- Zn5MgO6 (Cm), +2.4% biaxial strain in the (001) plane: DFT (PBE) volume per atom 13 Å^3/atom
- Cd2Li2NAs (R3m), at 15 GPa: DFT (PBE) DOS within ~0.2 eV of EF 0.082 states/eV per atom
- monoclinic BiBaO3 (C2/m): DFT (PBE) unit-cell parameter a 10.74 Å, unit-cell edge length b 6.216 Å, c lattice constant 6.262 Å, ρ_calc 7.673 g/cm^3, mean NN distance 2.286 Å, ∠(a, c) of the conventional cell 125.3 °; vs experimental value: a = 6.182, b = 6.136, c = 8.663 Å (monoclinic distorted perovskite, ceramic, 300 K, X-ray powder diffraction, on the paper's own axes); BiBaO3 (orthorhombic): density 7.88 g/cm³
- Ga2Tl2Se3Te (P3m1): PBE+D3(BJ) volume per atom 29 Å^3/atom
- Ti3ZrN4 (I4/mmm): DFT (PBE) ΔEf -1.9 eV/atom
- MnCdO3 (I4/mcm): DFT (r2SCAN) (remark: doubtful: it includes the strain energy of another functional's geometry) ΔEf -1.6 eV/atom
- InCuCs2I6 (Fm-3m): hybrid DFT (HSE06) calculated E_gap 0.0 eV
- As2Se3 (C2/m): DFT-LDA (remark: doubtful: the k-points may have missed a band edge, or a crossing of bands) orientationally averaged effective hole mass (harmonic average) 0.216 m_e
- TiSi (Cmmm), +1.5% biaxial strain in the (001) plane: DFT (r2SCAN) (remark: without LO-TO splitting) maximum zone-center phonon frequency (no LO-TO splitting) 362 cm-1
- half-Heusler HfPtGe (F-43m): DFT (PBEsol) orientationally averaged effective hole mass (harmonic average) 0.317 m_e, G_VRH 65.78 GPa, Hill-averaged Young's modulus 174.1 GPa, elastic constant C11 227.5 GPa, elastic constant C12 133.1 GPa
- Ru3Pd3GeSi2 (P-6): DFT (PBE) (remark: doubtful: it includes the strain energy of another functional's geometry) ΔEf -0.3 eV/atom
- wurtzite CdTe, +1.5% uniaxial strain along [1-100]: PET-OMat-S+D3(BJ) (machine-learned potential) (remark: without LO-TO splitting) maximum zone-center phonon frequency (no LO-TO splitting) 147 cm-1; vs experimental value: unstrained CdTe (F-43m): highest zone-centre phonon 141 cm⁻¹ (Raman scattering)